In the lab, Li3Sb (P63/mmc) shows a volume of 19.88 Å³/atom (diffraction). Within GGA-PBEsol, hexagonal lithium antimonide [P63/mmc, No. 194] is found to have a volume of 19 Å³ per atom.

CaPb3Se4 [Pm-3m, No. 221] was studied in GGA-PBE, where its bulk modulus equals 47 GPa.

LaAuGe [P63mc, No. 186] was studied in r²SCAN, where its formation energy equals -1.0 eV per atom.

Experimentally, unstrained SiC (3-layer polytype, F-43m) has a highest zone-centre phonon of 795 cm⁻¹ (Raman). Within GGA-PBEsol, silicon carbide [P3m1, No. 156] (uniaxially strained by +2% along [1-100]) (remark: without LO-TO splitting) is found to have a highest zone-center phonon of 904 cm⁻¹.

Within GGA-PBE, Al3N2P [P3m1, No. 156] is found to have a density of states within about 0.2 eV of the Fermi level of 0.111 states/eV per atom.

NbSiAs [P4/nmm, No. 129] was studied in GGA-PBE, where its density of states within about 0.2 eV of the Fermi level equals 0.208 states/eV per atom.

Within GGA-PBEsol, ZrHfC2 [P-6m2, No. 187] is found to have a density of states within about 0.2 eV of the Fermi level of 0.095 states/eV per atom.

When BN (F-43m) at ambient pressure is measured, the volume is 5.91 Å³/atom (diffraction). c-boron nitride (at p = 16 GPa) was studied in PET-OMat-S (machine-learned potential), where its volume equals 6 Å³ per atom.

α-GeTe [R3m] (+2.4% biaxial strain in the (0001) plane) was studied in r²SCAN, where its energy relative to the unstrained cell equals 8.737 meV/atom and its mean in-plane stress, positive in tension equals 2.095 GPa.

MoVC [P3m1] was studied in r²SCAN, where its elastic constant C13 equals 148.8 GPa, its elastic constant C33 equals 481.8 GPa, its elastic constant C44 equals 122.6 GPa, its Drude plasma energy (mean over directions) equals 5.245 eV, its Drude plasma energy (in the basal plane) equals 4.965 eV and its Drude plasma energy (along c) equals 5.765 eV.

Within LDA, D03 TaW3 is found to have a volume of 16 Å³ per atom.

SnGe [P-3m1] was studied in GGA-PBEsol, where its transverse speed of sound in a polycrystal equals 1.947 km/s and its elastic Debye temperature equals 212.1 K.

In experiments on MgO (rocksalt, Fm-3m) at ambient pressure, the highest zone-centre phonon is 396 cm⁻¹ (single crystal, 300 K, infrared spectroscopic ellipsometry). B1 magnesium oxide (at p = 4.5 GPa) was studied in GGA-PBE (remark: without LO-TO splitting), where its highest zone-center phonon equals 400 cm⁻¹.

Within LDA, L12 TiPd3 [Pm-3m, No. 221] (remark: doubtful) is found to have a density of states within about 0.2 eV of the Fermi level of 0.315 states/eV per atom.

Within PBE+D3, 2H-tin disulfide (at p = 1 GPa) is found to have a volume of 22 Å³ per atom.

As measured, YRh (Pm-3m) has a = 3.41 Å (CsCl type, 298 K). B2 YRh was studied in GGA-PBEsol, where its lattice constant a equals 3.383 Å, its density equals 8.223 g/cm³ and its mean distance to the nearest neighbour equals 2.930 Å.

Within r²SCAN, GeSi3 [P-4m2, No. 115] (-2.4% biaxial strain parallel to (001), zero out-of-plane strain) is found to have an energy relative to the unstrained cell of 17.07 meV/atom and a mean in-plane stress, positive in tension of -5.761 GPa.

Within WC, LiCu2Al [Fm-3m, No. 225] is found to have a density of states within about 0.2 eV of the Fermi level of 0.275 states/eV per atom and a mean Fermi velocity of 11.01 10⁵ m/s.

In the lab, LaH2 (Fm-3m) at ambient pressure shows a band gap of 0 eV (metallic, no gap). cubic lanthanum dihydride (at p = 2.5 GPa) was studied in GGA-PBEsol, where its calculated band gap equals 0.0 eV.

In the lab, ScS (Fm-3m) at ambient pressure shows a density of 3.66 g/cm³ (x-ray). In the lab, ScS (NaCl type, Fm-3m) at ambient pressure shows a = 5.165 Å. Within GGA-PBEsol, rock-salt ScS [Fm-3m] (at 8 GPa) is found to have a lattice constant a of 5.039 Å, a density of 3.998 g/cm³, a mean distance to the nearest neighbour of 2.520 Å, a shortest distance from S to its first shell of neighbours of 2.520 Å, a longest distance from S to its first shell of neighbours of 2.520 Å and a change in volume of -6.122 %.

Experiment gives unstrained NbN (WC type, P-6m2) a = 2.95, c = 2.772 Å (N-deficient, NbN0.80-NbN0.90). Experiment gives unstrained NbN (phase not stated) a density of 8.26 g/cm³ (pycnometry). WC-type niobium nitride [P-6m2, No. 187] (uniaxially strained by -2% along [11-20]) was studied in GGA-PBEsol, where its lattice constant c equals 2.864 Å, its density equals 8.425 g/cm³, its mean distance to the nearest neighbour equals 2.204 Å, its shortest distance from Nb to its first shell of neighbours equals 2.204 Å, its longest distance from Nb to its first shell of neighbours equals 2.222 Å and its mean transverse strain equals 0.450 %.

Within GLLB-SC, Cd3PbF8 [Pm-3m, No. 221] is found to have an electron effective mass of 2.15 electron masses.

Within GGA-PBEsol, CuAu-ordered GaAlN2 (ε_biax = +1% in the (001) plane) is found to have a bulk modulus of 188 GPa.

In the lab, HfTaC2 (alloy, Fm-3m) shows a Young's modulus of 549 GPa (95.7% dense). Within SevenNet-l3i5 (machine-learned potential), HfTaC2 [P-3m1, No. 164] is found to have a shear modulus (Hill average) of 142.1 GPa, a Young's modulus (Hill average) of 361.8 GPa, an elastic constant C11 of 463.4 GPa, an elastic constant C12 of 137.2 GPa, an elastic constant C13 of 149.6 GPa and an elastic constant C33 of 617.5 GPa.